DFT results

r²SCAN gives calcium platinum nitride (Ca2PtN2) (Immm, no. 71) a formation energy of -0.72 eV/atom. GGA-PBEsol predicts that iridium silicide (Ir3Si2) (P-3m1, no. 164) has a formation energy of -0.65 eV/atom. r²SCAN gives the Ti-Sn compound Ti2Sn3 (Cmce, no. 64) a formation energy of -0.30 eV/atom. r²SCAN gives lanthanum tin oxide (La2Sn2O7) (P-1, no. 2) a formation energy of -2.63 eV/atom. In the lab, La2Sn2O7 (Fd-3m) shows a formation enthalpy of -3091 kJ/mol (drop solution calorimetry with the oxides' enthalpies). r2SCAN+rVV10 gives CaIn (Pm-3m) a formation energy of -0.58 eV/atom. rev-vdW-DF2 predicts that orthorhombic GeS (Pnma) has a formation energy of -0.34 eV/atom. Experiment gives it a formation enthalpy of -69 kJ/mol, or -0.358 eV/atom (298 K). r²SCAN predicts that SrLaCuSe3 (Pnma) has a formation energy of -1.82 eV/atom. r²SCAN predicts that Au1 O4 P1 (C2/c, no. 15) has a formation energy of -1.43 eV/atom. r2SCAN+D4 gives platinum telluride (PtTe2) (P-3m1, no. 164) a formation energy of -0.43 eV/atom. When PtTe2 (P-3m1) is measured, the formation enthalpy is -81 kJ/mol, or -0.28 eV/atom (powder, 298.15 K, calorimetry). r2SCAN+rVV10 gives ZnInGaSe4 (I-4) a formation energy of -0.74 eV/atom. r2SCAN+rVV10 gives calcium cadmium oxide (CaCdO2) (R-3m, no. 166) a formation energy of -2.31 eV/atom. r²SCAN predicts that the Y-Ni-Tl compound Y12Ni6Tl (Im-3, no. 204) has a formation energy of -0.33 eV/atom. r²SCAN predicts that lanthanum silver fluoride (LaAg5F8) (I-4m2, no. 119) has a formation energy of -2.07 eV/atom. r2SCANh predicts that cation-ordered orthorhombic ZnTiN2 has a formation energy of -1.10 eV/atom. r²SCAN predicts that BaSeF (Cmce) has a formation energy of -2.89 eV/atom. r²SCAN gives HgCd2O3 (R-3m) a formation energy of -0.98 eV/atom.